Calculated properties

We ran r²SCAN on BeZnO$_{2}$ [Ia$\bar{3}$d, No. 230] and found that its average volume per atom is 11 Å^3/atom.
When Mn4AlSb4 [I4/m] is calculated with r²SCAN, the average volume per atom is 22 Å^3/atom.
We ran HSE06+D3 on BeZnS$_{2}$ [I$\bar{4}$2d, No. 122] and found that its average volume per atom is 16 Å^3/atom.
When Ge$_{3}$Sb$_{4}$O$_{12}$ [I$\bar{4}$3d, No. 220] is calculated with HSE06, the average volume per atom is 16 Å^3/atom.
We ran r2SCAN+rVV10 on PtNa$_{2}$Te$_{3}$ [C2/m, No. 12] and found that its average volume per atom is 27 Å^3/atom.
We ran r²SCAN on UCa$_{2}$N$_{3}$ [C2/m, No. 12] and found that its average volume per atom is 15 Å^3/atom.
When Ca$_{8}$As$_{2}$S$_{5}$ [C2/m, No. 12] (spin-paired calculation) is calculated with r²SCAN, the average volume per atom is 25 Å^3/atom.
We ran r²SCAN on TiSi$_{2}$ [Cmmm, No. 65] and found that its average volume per atom is 15 Å^3/atom. In experiments on TiSi2 (Fddd), the volume is 14.14 Å³/atom (diffraction).
We ran r²SCAN on LiSc$_{12}$N$_{6}$H$_{11}$F$_{30}$ [P1, No. 1] and found that its average volume per atom is 12 Å^3/atom.
We ran PBEsol on Ni3Sn-type Pt$_{3}$U and found that its average volume per atom is 17 Å^3/atom. When Pt3U (P63/mmc) is measured, the volume is 17.62 Å³/atom (diffraction).
When NaSiBO$_{4}$ [Cc, No. 9] is calculated with r²SCAN, the average volume per atom is 10 Å^3/atom. Experimentally, NaSiBO4 (P63) has a volume of 10.25 Å³/atom (diffraction).
When Al$_{2}$Pb$_{2}$S$_{3}$ [P$\bar{3}$m1, No. 164] is calculated with r²SCAN, the average volume per atom is 25 Å^3/atom.
When Sc$_{2}$PbTe$_{4}$ [R$\bar{3}$m, No. 166] is calculated with HSE06+D3, the average volume per atom is 29 Å^3/atom.
We ran r²SCAN on Pt$_{6}$LaSrP$_{2}$ [P2/m, No. 10] and found that its average volume per atom is 18 Å^3/atom.
We ran r²SCAN on B$_{3}$AsO$_{6}$ [Pa$\bar{3}$, No. 205] and found that its average volume per atom is 17 Å^3/atom.
We ran r²SCAN on ZrPaSrNaO$_{6}$ [R3, No. 146] and found that its average volume per atom is 15 Å^3/atom.
When GaRu$_{4}$Sc$_{5}$ [Cmmm, No. 65] is calculated with r²SCAN, the average volume per atom is 17 Å^3/atom.
When GaZnNi [P4/nmm, No. 129] is calculated with r²SCAN, the average volume per atom is 13 Å^3/atom.
When Mg$_{2}$SeS [Pmmn, No. 59] is calculated with r²SCAN, the average volume per atom is 19 Å^3/atom.
We ran r²SCAN on Co$_{24}$CsGe$_{26}$ [P$\bar{6}$2m, No. 189] and found that its average volume per atom is 15 Å^3/atom.
We ran r²SCAN on GaEu$_{3}$O [Imma, No. 74] and found that its average volume per atom is 24 Å^3/atom.
When NaLiAl2Te4 [Pc] is calculated with r²SCAN, the average volume per atom is 33 Å^3/atom.
We ran r2SCAN+rVV10 on AlInTe$_{2}$ [I4/mcm, No. 140] and found that its average volume per atom is 30 Å^3/atom.
When W$_{2}$Se$_{3}$S$_{4}$ [P1, No. 1] (spin-paired calculation) is calculated with r2SCAN+rVV10, the average volume per atom is 23 Å^3/atom.
We ran HSE06+D3 on In$_{2}$CdSe$_{4}$ [R$\bar{3}$m, No. 166] and found that its average volume per atom is 27 Å^3/atom.
When Re$_{2}$MgCu$_{2}$Cl$_{12}$ [P2, No. 3] is calculated with r2SCAN+rVV10, the average volume per atom is 23 Å^3/atom.
We ran r2SCAN+rVV10 on Hf$_{2}$O$_{3}$Te [Pcca, No. 54] and found that its average volume per atom is 15 Å^3/atom.
When GaPtFe$_{2}$ [F$\bar{4}$3m, No. 216] is calculated with r²SCAN, the average volume per atom is 13 Å^3/atom.
When NbKCs$_{2}$F$_{6}$ [I4/mmm, No. 139] is calculated with r²SCAN, the average volume per atom is 20 Å^3/atom.
We ran r²SCAN on Ca$_{4}$BaO$_{5}$ [R$\bar{3}$m, No. 166] and found that its average volume per atom is 15 Å^3/atom.
When CdTc$_{2}$Ti$_{3}$ [P4/mmm, No. 123] is calculated with r²SCAN, the average volume per atom is 16 Å^3/atom.
We ran r²SCAN on InSc$_{15}$Fe$_{7}$SrS$_{32}$ [R3m, No. 160] and found that its average volume per atom is 21 Å^3/atom.